Calculated properties

Calculations on hexagonal Ni5CuZn3 intermetallic (P-62m) with DFT (r2SCAN) yield a net magnetic moment of 0.11 μB/atom.

With DFT (r2SCAN), we obtain for monoclinic Tl2CrPuS4 (thallium chromium plutonium sulfide) (P2/m) a net magnetic moment of 1.00 μB/atom.

Calculations on tetragonal FePd4PtP (iron palladium platinum phosphide) (P4/mmm) with DFT (r2SCAN) yield a net magnetic moment of 0.00 μB/atom.

Calculations on trigonal Ti3NbMn8 intermetallic (P3m1) with DFT (r2SCAN) yield a net magnetic moment of 0.00 μB/atom.

With r²SCAN+rVV10, we obtain for NiAu2(CN)8·8H2O (P-1) a net magnetic moment of 0.05 μB/atom.

Calculations on orthorhombic Fe2CoSnC (iron cobalt tin carbide) (Cmmm) with DFT (r2SCAN) yield a net magnetic moment of 0.00 μB/atom.

Calculations on rhombohedral Fr2BaZn3F12 (francium barium zinc fluoride) (R-3m) with DFT (r2SCAN) yield a net magnetic moment of 0.11 μB/atom.

With DFT (r2SCAN), we obtain for monoclinic ordered Ba0.5Ca0.5N2 (C2) a net magnetic moment of 0.00 μB/atom.

Calculations on rhombohedral GdNi3 intermetallic (R-3m) with DFT (r2SCAN) yield a net magnetic moment of 1.64 μB/atom. Experiment gives it a saturation moment per atom of 1.637 μB.

With DFT (r2SCAN), we obtain for Rb2Li4Gd4S9 (C2/m) a net magnetic moment of 0.00 μB/atom.

Calculations on tetragonal Sc5Co4Ni intermetallic (P4/mmm) with DFT (r2SCAN) yield a net magnetic moment of 0.12 μB/atom.

Calculations on trigonal Ba3Ga2NbO9 (barium gallium niobium oxide) (P-3m1) with DFT (r2SCAN) yield a net magnetic moment of 0.07 μB/atom.